PBE0@PBE predicts that monoclinic InAlO3 [Cm] has a theoretical band gap of 4.14 eV. HSE03 predicts that an ultrathin sheet of hexagonal lead(II) bromide [P63mc] (1L) has a theoretical band gap of 3.54 eV. When bulk PbBr2 (Pnma) is measured, the band gap is 4.1 eV (8 K, two-photon excitation spectroscopy).